2H-SiC (P63mc), +1.5% biaxial strain in the (0001) plane / DFT-PBE / lowest optical phonon at the zone centre (negative if imaginary): 268.7 cm⁻¹
rhombohedral La2O6SnZn (R-3) / r2SCAN0 / computed smallest direct gap: 6.018 eV
monoclinic O4VW (P2_1/c) / DFT-PBE / formation energy: -2.14 eV per atom
Hf4ZrSnS12, sheet / HSEsol / electron affinity: 5.53 eV
TiTa7Al2C6 (P3m1) / PET-OMAD-S (machine-learned potential) / volume: 12.5 Å³ per atom
cubic Mo2NbW (Fm-3m) / PET-OMat-S (machine-learned potential) / bulk modulus: 245 GPa
α-AuF6O2, +4.5% equibiaxial strain in (001) / rev-vdW-DF2 / energy relative to the unstrained cell: 1.784 meV/atom / mean in-plane stress, positive in tension: 0.573 GPa
trigonal Hg3SSeTe (P3m1) / DFT-PBE (remark: doubtful) / shear modulus (Hill average): 11.66 GPa / Young's modulus (Hill average): 31.90 GPa / elastic constant C11: 57.98 GPa / elastic constant C12: 32.85 GPa / elastic constant C13: 28.11 GPa / elastic constant C33: 69.15 GPa
AgSbO2 (P4mm) / SevenNet-l3i5+D3(BJ) (machine-learned potential) / volume: 14.1 Å³ per atom
MoSe2 (molybdenum(IV) selenide), ultrathin sheet / DFT-r2SCAN / electron affinity: 4.04 eV
orthorhombic Al2GaN3 (Cmc2_1), +3% [010]/[100] shear strain / PBE0@PBE / computed band gap: 5.41 eV; vs measured: Al2GaN3 (alloy, P63mc): band gap = 4.87 eV (film, optical transmittance and reflectance)
anatase-type zirconium(IV) oxide / rigid-ion Morse (force field) (remark: without LO-TO splitting) / highest zone-center phonon: 885 cm⁻¹; vs measured: ZrO2 (monoclinic, P21/c): highest zone-centre phonon = 757 cm⁻¹ (highest Raman-active mode, Raman spectroscopy)
trigonal AlAs6Ga2In3 (P31m) / SCAN / formation energy: -0.35 eV per atom
tetragonal GaInTe2 (P4/mmm) / RPBE / density of states within about 0.2 eV of the Fermi level: 0.493 states/eV per atom / mean Fermi velocity: 7.587 10⁵ m/s
orthorhombic Hf3O8Zr (Cmmm), pressure: 15 GPa / DFT-PBEsol (remark: doubtful) / hole mass (harmonic mean over directions): 0.697 m_e
InGaAs2 (P3m1) / DFT (LDA) / formation energy: -0.23 eV per atom
orthorhombic CCsNO (Pnma) / DFT-PBEsol / hole mass (harmonic mean over directions): 3.175 m_e
Hg2STe (P63mc) / DFT-r2SCAN (remark: without LO-TO splitting) / highest zone-center phonon: 254 cm⁻¹
orthorhombic Os2Si3 (osmium sesquisilicide) (Pbcn), +1.5% equibiaxial strain in (001) / DFT-PBEsol / longest distance from Os to its first shell of neighbours: 3.096 Å / strain normal to the (001) plane: -1.040 %
hexagonal FeMnO6Y2 (P-6m2) / DFT-PBEsol (remark: not the ground state) / density of states within about 0.2 eV of the Fermi level: 0.294 states/eV per atom / spin polarisation near the Fermi level: 34.93 % / largest spin moment on one atom: 3.171 μB
CGaTi2 MAX phase (P6_3/mmc) / DFT-r2SCAN / density of states within about 0.2 eV of the Fermi level: 0.320 states/eV per atom
trigonal MgTe3Zn2 (P3m1) / PBEsol+D3(BJ) / computed smallest direct gap: 1.319 eV
monoclinic Pt2SSe2Te (Pm) / PBE+D3(BJ) / density of states within about 0.2 eV of the Fermi level: 0.260 states/eV per atom
orthorhombic MoW (Cmmm) / PET-OMat-S (machine-learned potential) / bulk modulus: 271 GPa
rhombohedral AlGa2InO6 (R3), +1.2% equibiaxial strain in (0001) / DFT-PBEsol (remark: doubtful) / hole mass (harmonic mean over directions): 1.657 m_e
trigonal AsGa6N3P2 (P31m) / PET-OMat-S (machine-learned potential) / elastic constant C44: 41.76 GPa
Zn2ScAl3O8 (Cm) / DFT-PBEsol / density: 4.337 g/cm³ / mean distance to the nearest neighbour: 1.914 Å / lattice constant a: 17.25 Å / lattice constant b: 3.129 Å / lattice constant c: 5.485 Å / β of the conventional cell: 95.82 °
tetragonal InLiO (P4/mmm), +1.5% equibiaxial strain in (001) / DFT-PBE (remark: without LO-TO splitting) / highest zone-center phonon: 353 cm⁻¹
Ge2SiN4 (Fd-3m) / DFT-PBEsol / density: 5.761 g/cm³ / mean distance to the nearest neighbour: 1.857 Å / lattice constant a: 8.087 Å / shortest distance from Si to another atom: 1.803 Å
tetragonal C2HfNb (P4/mmm), biaxially strained by +1.6% in the (100) plane, cell otherwise fixed / PET-MAD-S 1.6 (machine-learned potential) (remark: without LO-TO splitting) / highest zone-center phonon: 574 cm⁻¹
CdSnTe2, ultrathin sheet / vdW-DF-cx (remark: doubtful) / electron affinity: 4.05 eV
orthorhombic CoFeMnNi (Pmmm), fixed FeCoPtNi cell / LDA (VWN) (remark: doubtful) / mean Fermi velocity: 2.221 10⁵ m/s